- La2Au4Zn2GaSn in C222: MACE-MPA-0 (machine-learned potential) average volume per atom 22 Å³/atom
- Ga<sub>2</sub>Se<sub>3</sub> in I4<sub>1</sub>md, -1.2% (001) biaxial strain: HSE average volume per atom 28 Å³/atom; vs measured: unstrained Ga2Se3 (Cc): volume = 24.56 Å³/atom (diffraction)
- Al<sub>4</sub>Pt<sub>2</sub>MoW in Pmmm: r²SCAN average volume per atom 15 Å³/atom
- TaGaO<sub>4</sub> in F-43m: r²SCAN average volume per atom 25 Å³/atom